Computed values

## Sc3AsTe2 in C2/m
r2SCAN, at 300 K with vibrations results
volume at 300 K with vibrations by r2SCAN: 24.14 Å³ per atom

## L10 MnPd in P4/mmm, tetragonal
r2SCAN, at 300 K with vibrations results
volume at 300 K with vibrations by r2SCAN: 14.88 Å³ per atom
experimental value: volume 14.84 Å³/atom (diffraction)

## chalcopyrite ZnSiP2
r2SCAN, at 300 K with vibrations results
volume at 300 K with vibrations by r2SCAN: 19.06 Å³ per atom

## tetragonal ordered Cd0.2Zn0.8Se in I-4, tetragonal
r2SCAN+rVV10, at 300 K with vibrations results
volume at 300 K with vibrations by r2SCAN: 23.66 Å³ per atom

## monoclinic Zn3Ta2O8 in C2/c, monoclinic
r2SCAN, at 300 K with vibrations results
volume at 300 K with vibrations by r2SCAN: 11.31 Å³ per atom
experimental value: volume 12.26 Å³/atom (diffraction)

## orthorhombic Sc2HgN in Cmcm, orthorhombic
r2SCAN, at 300 K with vibrations results
volume at 300 K with vibrations by r2SCAN: 16.50 Å³ per atom

## GaP
r2SCAN, at 300 K with vibrations results
volume at 300 K with vibrations by r2SCAN: 20.40 Å³ per atom
experimental value: volume 20.24 Å³/atom (diffraction)

## FeB-type TiSi
r2SCAN, at 300 K with vibrations results
volume at 300 K with vibrations by r2SCAN: 14.89 Å³ per atom

## HfTe4 in P4/mcc
r2SCAN, at 300 K with vibrations results
volume at 300 K with vibrations by r2SCAN: 32.71 Å³ per atom

## orthorhombic YNi5Ge3 in Pnma, orthorhombic
r2SCAN, at 300 K with vibrations results
volume at 300 K with vibrations by r2SCAN: 13.84 Å³ per atom

## monoclinic ordered ZrSn0.25Si0.75 in P2_1/m, monoclinic
r2SCAN, at 300 K with vibrations results
volume at 300 K with vibrations by r2SCAN: 19.20 Å³ per atom

## D03 Fe3Co in Fm-3m
r2SCAN, at 300 K with vibrations results
volume at 300 K with vibrations by r2SCAN: 11.56 Å³ per atom

## cubic La6Ni6P17 in I-43m, cubic
r2SCAN, at 300 K with vibrations results
volume at 300 K with vibrations by r2SCAN: 18.45 Å³ per atom

## monoclinic Hf3SnO8 in P2, monoclinic
r2SCAN, at 300 K with vibrations results
volume at 300 K with vibrations by r2SCAN: 12.24 Å³ per atom

## orthorhombic ZrTiN in Pmmn, orthorhombic
r2SCAN, at 300 K with vibrations results
volume at 300 K with vibrations by r2SCAN: 14.57 Å³ per atom

## Fe2P-type Pd2Si
r2SCAN, at 300 K with vibrations results
volume at 300 K with vibrations by r2SCAN: 14.32 Å³ per atom
experimental value: volume 13.94 Å³/atom (diffraction)